PBEsol gives triclinic GeSiN2O in P1 (P1-type order, 64% pairs of dissimilar atoms) a ρ of 3.728 g cm⁻³, a ⟨dNN⟩ of 1.707 Å, a unit-cell edge length a of 5.650 Å, a unit-cell parameter b of 7.311 Å and a c-axis length of 7.352 Å. PET-OMat-S (machine-learned potential) predicts that CoFeNi6 in Fm-3m has a lowest zone-centre optic mode frequency (negative when imaginary) of 130.2 cm⁻¹. rSCAN gives cubic Mg3Bi in Pm-3m (keeping the Mg3Sb lattice) an electronic DOS in a window of about ±0.2 eV centered on the Fermi energy of 0.356 states/eV per atom. SevenNet-l3i5 (machine-learned potential) predicts that tetragonal TiNbC2 in P4/mmm ((001)-plane biaxial strain: +3%) has an atomic volume of 11 Å³ per atom. r2SCAN predicts that trigonal HfTaNb2N4 in P3m1 (P3m1-type order, 10% pairs of dissimilar atoms) (remark: doubtful: the average over energy may be far from the value at the Fermi level itself, and can even change the other way) has an electronic DOS in a window of about ±0.4 eV centered on the Fermi energy of 0.228 states/eV per atom. MACE-MPA-0 (machine-learned potential) gives elpasolite CLYC in Fm-3m ((110)-plane biaxial strain: -0.5%) an atomic volume of 30 Å³ per atom. In experiments on unstrained Cs2LiYCl6 (Fm-3m), the volume is 28.82 Å³/atom (diffraction). GFN1-xTB (tight binding) predicts that SbB3N4 in Imm2 has an atomic volume of 13 Å³ per atom. PET-MAD-S 1.6 (machine-learned potential) gives orthorhombic GaBNSb in Pmn2_1 an atomic volume of 15 Å³ per atom. PBE predicts that B2NP in P3m1 has a lowest zone-centre optic mode frequency (negative when imaginary) of 274.6 cm⁻¹. LDA predicts that trigonal Co2PdNi3 in P3m1 has a net magnetization of 0.9 μ_B/atom. LDA+U gives orthorhombic Mg2CrMoO8 in Amm2 (-2.25% [100] uniaxial strain) an E(ε) − E(0) of 1.650 meV atom⁻¹ and a σ_uniaxial (tensile > 0) of -1.956 GPa. HSE06@PBE gives orthorhombic tridymite (silica) in C222_1 a calculated band-gap energy of 7.3 eV. Measurements on SiO2 (phase not stated) find a band gap of 9.0 eV (indirect). MS2 gives trigonal ZrMoN2 in P3m1 an electronic DOS in a window of about ±0.4 eV centered on the Fermi energy of 0.407 states/eV per atom. PBE+D3(BJ) gives rhombohedral ordered Rb0.5Na0.5O4Br in R3m a unit-cell edge length a of 5.711 Å, a c-axis length of 26.82 Å, a ρ of 2.606 g cm⁻³ and a ⟨dNN⟩ of 1.835 Å. LDA predicts that In4PAsSb2 in Fmm2 has a ρ of 5.638 g cm⁻³ and a ⟨dNN⟩ of 2.627 Å. GFN1-xTB (tight binding) predicts that rhombohedral SnSi11 in R3 has an elastic modulus C13 of 44.09 GPa, an elastic modulus C33 of 167.3 GPa and an elastic modulus C44 of 32.59 GPa. CHGNet 0.3.0 (machine-learned potential) gives trigonal ordered Mg0.5Zn0.5Te in P3m1 (under biaxial strain of +4.5% in the (11-20) plane, other dimensions fixed) an E(ε) − E(0) of 31.98 meV atom⁻¹ and a half-trace of the in-plane stress tensor (compression negative) of 3.227 GPa. PET-MAD-S 1.6+D3(BJ) (machine-learned potential) predicts that rhombohedral Sb2Se3 in R-3m has a bulk modulus of 38 GPa. Experiment gives Sb2Se3 (Pnma) a bulk modulus of 30 GPa (powder, pressure-volume equation of state). PBEsol predicts that hexagonal hafnium diselenide (HfSe2) in P6_3/mmc (remark: doubtful) has an electronic DOS in a window of about ±0.2 eV centered on the Fermi energy of 0.179 states/eV per atom. LDA gives orthorhombic CZTSe (Cu2ZnSnSe4) in Ama2 a formation energy from the elements of -0.3 eV atom⁻¹. In the lab, Cu2ZnSnSe4 (I-4) shows a formation enthalpy of -391.91 kJ/mol, or -0.50773 eV/atom (298 K, calorimetry from elements). PBEsol gives NaCl-type scandium monosulfide a unit-cell edge length a of 5.145 Å, a ρ of 3.756 g cm⁻³ and a ⟨dNN⟩ of 2.572 Å. As measured, it has a = 5.199 Å (NaCl type, 298 K) and a density of 3.66 g/cm³ (x-ray). rev-vdW-DF2 predicts that GeSnO2 in P4mm has a formation energy from the elements of -1.3 eV atom⁻¹. r2SCAN predicts that PbGeH8 in Amm2 (remark: doubtful: it includes the strain energy of another functional's geometry) has a formation energy from the elements of 0.3 eV atom⁻¹. HSE06 gives monoclinic BiSbTe3 in C2 a calculated band-gap energy of 0.3 eV.